r²SCAN run on Mg2In4AlZnSn4 (I222), -0.5% biaxial strain parallel to (010) finished: lattice parameter along the a axis = 6.452 Å, unit-cell parameter b = 6.511 Å, unit-cell parameter c = 14.08 Å, density = 6.037 g/cc, average nearest-neighbour interatomic distance = 2.916 Å, shortest center-to-vertex distance in the In coordination polyhedron = 2.972 Å
GGA-PBEsol run on MnPt2Co3 (C2/m), uniaxial strain ∥ [010]: +1.5% finished: lattice parameter along the a axis = 8.195 Å, unit-cell parameter b = 3.721 Å, unit-cell parameter c = 5.169 Å, density = 13.84 g/cc, average nearest-neighbour interatomic distance = 2.564 Å, shortest center-to-vertex distance in the Mn coordination polyhedron = 2.564 Å
r²SCAN run on Co3Al2 (P4/mmm) finished: lattice parameter along the a axis = 2.818 Å, unit-cell parameter c = 14.26 Å, density = 6.766 g/cc, average nearest-neighbour interatomic distance = 2.437 Å
r²SCAN run on Ag5Si (Amm2) finished: lattice parameter along the a axis = 4.684 Å, unit-cell parameter b = 2.864 Å, unit-cell parameter c = 15.13 Å, density = 9.282 g/cc, average nearest-neighbour interatomic distance = 2.853 Å, shortest center-to-vertex distance in the Si coordination polyhedron = 2.846 Å
r²SCAN run on Pb2SiGe2 (Cm), uniaxial strain ∥ [100]: -1% finished: lattice parameter along the a axis = 22.44 Å, unit-cell parameter b = 4.238 Å, unit-cell parameter c = 6.232 Å, density = 6.826 g/cc, average nearest-neighbour interatomic distance = 2.535 Å, shortest center-to-vertex distance in the Ge coordination polyhedron = 2.389 Å
HSE06 run on Rb2AgRhF6 (Fm-3m) finished: lattice parameter along the a axis = 8.777 Å, density = 4.870 g/cc, average nearest-neighbour interatomic distance = 2.251 Å
HSE06 run on NiCdF6 (R-3) finished: lattice parameter along the a axis = 5.105 Å, unit-cell parameter c = 13.83 Å, density = 4.549 g/cc, average nearest-neighbour interatomic distance = 1.831 Å, shortest center-to-vertex distance in the F coordination polyhedron = 1.771 Å, longest F bond length in the first coordination shell = 1.771 Å
HSE06+D3 run on AuCl3 (P21/c) finished: lattice parameter along the a axis = 6.720 Å, unit-cell parameter b = 11.24 Å, unit-cell parameter c = 6.657 Å, density = 4.418 g/cc, average nearest-neighbour interatomic distance = 2.267 Å, lattice angle β of the conventional cell = 114.9 deg [experimental value: a = 6.57, b = 11.04, c = 6.44 Å (X-ray cell quoted from Acta Cryst. 11, on the paper's own axes), density 4.7 g/cm³]
GGA-PBEsol run on LaMnGe (P4/nmm), uniaxial strain ∥ [001]: +2% finished: lattice parameter along the a axis = 4.040 Å, unit-cell parameter c = 7.562 Å, density = 7.169 g/cc, average nearest-neighbour interatomic distance = 2.656 Å, shortest center-to-vertex distance in the Mn coordination polyhedron = 2.466 Å, longest Mn bond length in the first coordination shell = 2.466 Å [experimental value: unstrained LaMnGe (P4/nmm): a = 4.254 Å]
GGA-PBEsol run on Eu3SnZnTe5 (R3m), under an applied pressure of 1 GPa finished: lattice parameter along the a axis = 4.363 Å, unit-cell parameter c = 54.18 Å, density = 7.127 g/cc, average nearest-neighbour interatomic distance = 3.073 Å, shortest center-to-vertex distance in the Eu coordination polyhedron = 3.142 Å, longest Eu bond length in the first coordination shell = 3.181 Å
r²SCAN run on YScTi4Co2 (Pm), under an applied pressure of 2.5 GPa finished: lattice parameter along the a axis = 5.916 Å, unit-cell parameter b = 3.105 Å, unit-cell parameter c = 7.698 Å, density = 5.295 g/cc, average nearest-neighbour interatomic distance = 2.467 Å, shortest center-to-vertex distance in the Ti coordination polyhedron = 2.384 Å
r²SCAN run on Ni4CuAgIn6 (P2/m) finished: lattice parameter along the a axis = 5.258 Å, unit-cell parameter b = 8.860 Å, unit-cell parameter c = 5.333 Å, density = 8.354 g/cc, average nearest-neighbour interatomic distance = 2.631 Å, lattice angle β of the conventional cell = 118.8 deg
r²SCAN run on Pt5Zn3 (Cmmm), uniaxial strain ∥ [001]: +2% finished: lattice parameter along the a axis = 7.325 Å, unit-cell parameter b = 7.893 Å, unit-cell parameter c = 4.052 Å, density = 16.61 g/cc, average nearest-neighbour interatomic distance = 2.665 Å, shortest center-to-vertex distance in the Pt coordination polyhedron = 2.617 Å
r²SCAN run on Ni2AgS4 (P2/m), -0.8% biaxial strain parallel to (001) finished: lattice parameter along the a axis = 5.947 Å, unit-cell parameter b = 6.903 Å, unit-cell parameter c = 6.464 Å, density = 4.952 g/cc, average nearest-neighbour interatomic distance = 2.267 Å, shortest center-to-vertex distance in the Ag coordination polyhedron = 2.465 Å
r2SCAN+D3(BJ) run on C10H4Bi2S2 (P21/c), +1% biaxial strain parallel to (001) finished: lattice parameter along the a axis = 3.565 Å, unit-cell parameter b = 9.055 Å, unit-cell parameter c = 16.22 Å, density = 3.884 g/cc, average nearest-neighbour interatomic distance = 1.384 Å, shortest center-to-vertex distance in the S coordination polyhedron = 1.708 Å
r²SCAN run on TaSi3C4 (Amm2), under an applied pressure of 12 GPa finished: lattice parameter along the a axis = 3.097 Å, unit-cell parameter b = 6.304 Å, unit-cell parameter c = 8.859 Å, density = 6.015 g/cc, average nearest-neighbour interatomic distance = 1.887 Å, shortest center-to-vertex distance in the Si coordination polyhedron = 1.858 Å
r2SCAN+rVV10 run on Hf2SnSe6 (C2/m) finished: lattice parameter along the a axis = 16.83 Å, unit-cell parameter b = 3.776 Å, unit-cell parameter c = 7.694 Å, density = 6.663 g/cc, average nearest-neighbour interatomic distance = 2.657 Å, lattice angle β of the conventional cell = 104.6 deg
GGA-PBEsol run on Fe3Ge (Pm-3m) finished: lattice parameter along the a axis = 3.584 Å, density = 8.664 g/cc, average nearest-neighbour interatomic distance = 2.534 Å, shortest center-to-vertex distance in the Ge coordination polyhedron = 2.534 Å, longest Ge bond length in the first coordination shell = 2.534 Å [experimental value: a = 3.66 Å (cubic L1_2 (ε1))]
HSE06 run on In3Al2PSb4 (Cm) finished: lattice parameter along the a axis = 14.65 Å, unit-cell parameter b = 4.412 Å, unit-cell parameter c = 10.80 Å, density = 5.010 g/cc, average nearest-neighbour interatomic distance = 2.617 Å, lattice angle β of the conventional cell = 119.6 deg